First-principles data

Al2O3 (R-3), (11-20) surface, 4.8 Å film by HSE06@PBE → conduction band minimum below the vacuum level 3.07 eV; vs experimental value: Al2O3 (phase not stated): electron affinity = 1.92 eV
hafnium germanate (Cmmm, no. 65), neutral native O interstitial (O_{i}), 24-atom cell by GGA-PBE → greatest distance moved by any host atom 0.707 Å
α-germanium monoselenide by r²SCAN → calculated bandgap energy 0.83 eV; vs experimental value: band gap = 1.14 eV (orthorhombic, single crystal)
GeN2OSi (P2_1, no. 4), S-for-N substitution (SN) (next to 1 Ge and 2 Si), 8.33% S by GGA-PBEsol → total spin magnetic moment of the cell 1 μ_B, largest on-site spin moment 0.123 μ_B
titanium trisulfide (P2_1/m, no. 11), sheet, 2 layers by rev-vdW-DF2 → calculated minimum direct band gap 0.289 eV; vs experimental value: bulk TiS3 (P21/m): band gap = 1.3 eV
C2HfSi, (11-20) film, about 10 Å thick (on the ordered crystal's own axes), with V for the outermost Hf by r²SCAN → conduction band minimum below the vacuum level 4.18 eV
Cr4NiSe8Zn (F-43m, no. 216) by RPBE (remark: doubtful: it includes the strain energy of another functional's geometry) → NiCr2Se4–ZnCr2Se4 mixing energy (Fd-3m endmembers as reference) 9.274 meV per atom
CoF4Mg (Cmmm, no. 65) by GGA-PBEsol → magnetic moment per atom 0.50 μB/atom
hcp Pb (P63/mmc), (0001) surface, 14.6 Å film by GGA-PBE → work function 3.81 eV; vs experimental value: Pb (Fm-3m): work function = 4.25 eV
MoN2Zr (P-6m2, no. 187) by revPBE → average DOS within approximately ±0.2 eV of the Fermi level 0.420 states/eV per atom, average electron speed at the Fermi level 4.516 10⁵ m/s
WC-type molybdenum mononitride(11-20) surface, 8.5 Å film by r²SCAN → work function 4.34 eV; vs experimental value: MoN (phase not stated): work function = 5.33 eV (capacitor top electrode material)
LaLuNbO8Ta (P2, no. 3) by HSE (remark: doubtful: it includes the strain energy of another functional's geometry) → Lu2TaNbO8–La2TaNbO8 mixing energy (P2 endmembers as reference) 17.56 meV per atom